Compound & Space group & Case & Functional & Remark & Calculated VBM–CBM gap [eV] & measured \\
\hline
Ge$_{2}$HfTiO$_{6}$(11$\bar{2}$0) surface & #160 & t$_{film}$ = 8.4 Å & HSE06 & - & 2.32 & - \\
AlP & P42/mnm & (001) surface, 7.8 Å film & WC & - & 1.99 & bulk AlP (F-43m): band gap = 2.5 eV (4 K, excitonic edge of the indirect gap) \\
Pb2Sn2S3Te & P-1 & (100) surface, 20.7 Å film & HSE06 & doubtful: the cells may differ in a second way, such as a distortion that only some of them made, so their differences needn't come from the stated change & 0.44 & - \\
ZrSnPtSe$_{6}$ & #8 & - & r2SCANh & - & 1.35 & - \\
ZrCo$_{2}$Ni$_{4}$ & - & (101)-oriented film, thickness: approx. 11 Å, indexing: ordered cell & HSE06 & - & 0.00 & - \\
RhPt$_{8}$Pd$_{2}$(001) surface & #12 & t$_{film}$ = 11.9 Å & PBEsol & - & 0.00 & - \\
hexagonal YH$_{3}$O$_{3}$(0001) surface & - & t$_{film}$ = 8.7 Å & LDA & - & 3.81 & - \\
MoCoP(100) surface & #62 & t$_{film}$ = 5.7 Å & HSE06 & - & 0.00 & - \\